crystal; space group; case; theory; remark; highest optical phonon frequency at Γ [cm^-1]; experimental value
monoclinic Ti2Bi5Se12; C2/m; -; r²SCAN; without LO-TO splitting; 267; -
trigonal Ge6SiC; P3m1; +1.5% biaxial strain in the (0001) plane; GFN1-xTB (tight binding); without LO-TO splitting; 541; -
orthorhombic BAl4As4Sb; Imm2; -; PET-MAD-S 1.6+D3(BJ) (machine-learned potential); without LO-TO splitting; 568; -
alpha-CO; -; -; DFT-LDA; without LO-TO splitting; 2212; highest zone-centre phonon 2139 cm⁻¹ (Raman scattering)
orthorhombic Cs2Rb2NaLi3S4; Fmm2; -; r²SCAN; without LO-TO splitting; 357; -
Ni2In3; P-3m1; +1% biaxial strain in the (11-20) plane; PET-OMAD-S (machine-learned potential); without LO-TO splitting; 205; -
GaAlBP3; P3m1; -; GGA-PBEsol; without LO-TO splitting; 705; -
monoclinic In5N2PAs2; Cm; -; GGA-PBEsol; without LO-TO splitting; 497; -
orthorhombic PdAgO2; Pmmm; +2% biaxial strain in the (001) plane; HSE; without LO-TO splitting; 561; -
monoclinic Si6GeCSn4; C2; +2.4% biaxial strain in the (001) plane, other dimensions held; GGA-PBEsol; without LO-TO splitting; 539; -
monoclinic Zr2TiNiSi4; Pm; -; GGA-PBEsol; without LO-TO splitting; 409; -
orthorhombic BaLuAgSe3; Cmcm; -; GGA-PBEsol; without LO-TO splitting; 185; -
tetragonal Sr4BiTe2Br; I4/mmm; -; r2SCAN+D4; without LO-TO splitting; 130; -
trigonal Mg2Zn2SSe3; P3m1; -; GGA-PBEsol; without LO-TO splitting; 367; -
K2Mg3GeP4; C222; -; PET-OMat-S (machine-learned potential); without LO-TO splitting; 362; -
monoclinic Ge6Se2Te3S; C2; on the lattice of Sn6Se2Te3S; r²SCAN; without LO-TO splitting; 277; -